First-principles data

FePS3 (No. 12) by DFT-PBE (remark: in its own antiferromagnetic order) -> net magnetization 0.00 μ_B/atom
orthorhombic FeLaO3 by AM05 -> unit-cell edge length a 5.394 Å, cell parameter along the b axis 7.635 Å, c lattice constant 5.433 Å; vs lab value: a = 5.566, b = 7.854, c = 5.554 Å (orthorhombic perovskite, ceramic, 300 K, Pnma setting, powder XRD, on the paper's own axes)
YNaTe4O10 (No. 133) by DFT-HSE06 -> calculated band-gap energy 4.53 eV
L21 SnMnNi2 by revPBE -> spin magnetic moment μS on the nickel atom 0.25 μB, spin magnetic moment μS on the manganese atom 3.63 μB
cubic VN by DFT-r2SCAN -> mean atomic volume 9.0 Å³/atom; vs lab value: volume = 8.79 Å³/atom (diffraction)
CsTmZnTe3 (Cmcm) by PBE+D3 -> mean atomic volume 34.5 Å³/atom; vs lab value: volume = 34.86 Å³/atom (153 K, diffraction)
SnZnCu2S4 (No. 82) by rVV10 -> unit-cell edge length a 5.496 Å, c lattice constant 10.981 Å; vs lab value: a = 5.455, c = 10.88 Å (single crystal, X-ray diffraction)
Ni12LaB6 (No. 36) by PBE0 -> unit-cell edge length a 9.518 Å, cell parameter along the b axis 7.348 Å, c lattice constant 10.967 Å; vs lab value: a = 9.598, b = 7.414, c = 11.075 Å (diffraction, on the paper's own axes)
Al20V2La (No. 227) by r²SCAN+D3 -> E_form -0.22 eV per atom
EuTiO3 (Pm-3m) by RPBE -> effective isotropic shear modulus μ 94.0 GPa, orientation-averaged Young's modulus 236 GPa, polycrystalline Poisson's ratio ν 0.257, C11 295 GPa, C12 95.4 GPa, C13 95.4 GPa; vs lab value: Young's modulus = 280 GPa (from the resonant ultrasound elastic moduli of Li et al.), C11 = 307.2 GPa (cubic perovskite, single crystal, 288 K, resonant ultrasound spectroscopy), C12 = 107.1 GPa (at 288 K, by resonant ultrasound spectroscopy, on a single crystal)
CoRbF3 (No. 221) by BLYP (remark: in its own antiferromagnetic order) -> net magnetization 0.00 μ_B/atom
Ni2SiO4 spinel by HSE06+D3 (remark: D3 may have made this false) -> C33 396 GPa, C44 110 GPa, C66 110 GPa; vs lab value: C44 = 106 GPa (single crystal, 293 K, Brillouin spectroscopy)
Th3P4-type Nd3Te4 by r²SCAN+D3 -> unit-cell edge length a 9.493 Å; vs lab value: a = 9.43 Å (diffraction)
α-GeSe, at the r2SCAN+rVV10 geometry by G0W0 from HSE06 -> calculated band-gap energy 1.61 eV; vs lab value: band gap = 1.13 eV (single crystal, room-temperature absorption)
rutile-type MnF2 by RPBE -> unit-cell edge length a 5.030 Å, c lattice constant 3.362 Å; vs lab value: a = 4.873, c = 3.31 Å (tetragonal, distorted rutile)
ZnBa2Si2O7 (No. 15) by DFT-PBE -> εs 10.4; vs lab value: static permittivity = 7.5 (ceramic, at microwave frequency)